orthorhombic ordered Sn0.25Si0.75 (#63)
functional: PET-OMat-S (machine-learned potential)
volume per atom: 23.7 Å³/atom

IrSi (P213)
functional: PBEsol
volume per atom: 13.2 Å³/atom
observed: IrSi (Pnma): volume 13.99 Å³/atom (diffraction)

rocksalt cadmium telluride (#225)
functional: r²SCAN
volume per atom: 28.2 Å³/atom
observed: CdTe (F-43m): volume 34.01 Å³/atom (diffraction)

brownmillerite Sr2In2O5 (Ima2)
functional: SevenNet-0 (machine-learned potential)
volume per atom: 16.2 Å³/atom
observed: volume 15.46 Å³/atom (diffraction)

delta′-Ti2N (I41/amd)
functional: PET-MAD-S 1.6 (machine-learned potential)
volume per atom: 12.6 Å³/atom
observed: volume 12.58 Å³/atom (diffraction)

monoclinic Mg2Zn2SiGeO8 (#8)
functional: rigid-ion Morse (force field)
volume per atom: 10.9 Å³/atom

rocksalt cesium chloride
functional: PBE+D3+SOC
volume per atom: 44.6 Å³/atom
observed: volume 43.24 Å³/atom (diffraction)

rhombohedral KLiBi2O6 (#155)
functional: MACE-MPA-0+D3(BJ) (machine-learned potential)
volume per atom: 13.8 Å³/atom

cubic TiCo2Hg (#225)
functional: r²SCAN
volume per atom: 13.5 Å³/atom

trigonal MgZnSSe (#156)
functional: r²SCAN
volume per atom: 22.7 Å³/atom

trigonal In2GaAs2Sb (#156)
functional: PBEsol
volume per atom: 28.4 Å³/atom

tetragonal K2NO8I (#119)
functional: LDA
volume per atom: 15.3 Å³/atom

trigonal Cd3Hg3S3TeSe2 (#157)
functional: PBEsol
volume per atom: 27.8 Å³/atom

rhombohedral Zn2AsBr (#160)
functional: LDA
volume per atom: 23.4 Å³/atom

monoclinic CdZnW2O8 (#3)
functional: PBEsol
volume per atom: 11.8 Å³/atom

monoclinic In4GaAlAs2P4 (#8)
functional: PBE
volume per atom: 25.4 Å³/atom

cubic ordered In0.75Ga0.25Sb (#215)
functional: PET-MAD-S 1.6+D3(BJ) (machine-learned potential)
volume per atom: 32.9 Å³/atom

monoclinic SbSn2 (#3)
functional: PBEsol
volume per atom: 27.3 Å³/atom

monoclinic Ga5AlN3As3 (#6)
functional: PBEsol
volume per atom: 16.2 Å³/atom

tetragonal ordered SrSe0.5S0.5 (#123)
functional: AM05
volume per atom: 28.6 Å³/atom

TaNbS2Se2 (C2/m)
functional: PBE+D3(BJ)
volume per atom: 20.4 Å³/atom

tetragonal palladium(II) selenide (#131)
functional: PBEsol
volume per atom: 21.4 Å³/atom
observed: PdSe (P42/mbc): volume 19.50 Å³/atom (153 K, diffraction)

hexagonal VReB4 (#187)
functional: MACE-MPA-0 (machine-learned potential)
volume per atom: 8.9 Å³/atom

tetragonal hafnium silicate (#113)
functional: PET-OMAD-S (machine-learned potential)
volume per atom: 10.0 Å³/atom
observed: HfSiO4 (I41/amd): volume 10.73 Å³/atom (diffraction)

trigonal Sr3ZrTi2O9 (#164)
functional: MACE-MPA-0+D3(BJ) (machine-learned potential)
volume per atom: 12.8 Å³/atom

Si (Ia-3)
functional: PBE
volume per atom: 18.5 Å³/atom
observed: volume 18.26 Å³/atom (diffraction)

KRbSn2O3 (R-3m)
functional: LDA
volume per atom: 20.6 Å³/atom

orthorhombic K2Na2Pb2PN3 (#42)
functional: PBE
volume per atom: 24.0 Å³/atom

D019 NbCo3
functional: PBE
volume per atom: 11.9 Å³/atom

phenacite-type germanium nitride
functional: SevenNet-l3i5 (machine-learned potential)
volume per atom: 12.7 Å³/atom

cubic ordered Sc0.75Al0.25N (#215)
functional: PBE
volume per atom: 13.6 Å³/atom

rhombohedral ZnGe2SiTe2 (#160)
functional: PBE+D3(BJ)
volume per atom: 26.1 Å³/atom